Simulation summary

Crystal; Space group; Case; Theory; Calculated bandgap [eV]; observed
Ca3In; Fm-3m; -2% biaxial strain in the (001) plane; SCAN; 0.00; -
monoclinic ordered Mg0.5Zn0.5O; #8; Cm order with 44% unlike pairs; LDA (VWN); 1.84; Mg0.5Zn0.5O (alloy): band gap = 4.5 eV (film, metastable solid solution)
tetragonal germanium(IV) oxide; -; -; GW (G0W0@PBE); 2.76; band gap = 4.68 eV (rutile, 10 K, optical absorption)
tetragonal CoFeLa2Si2; #115; -0.75% biaxial strain in the (001) plane; DFT (LDA); 0.00; -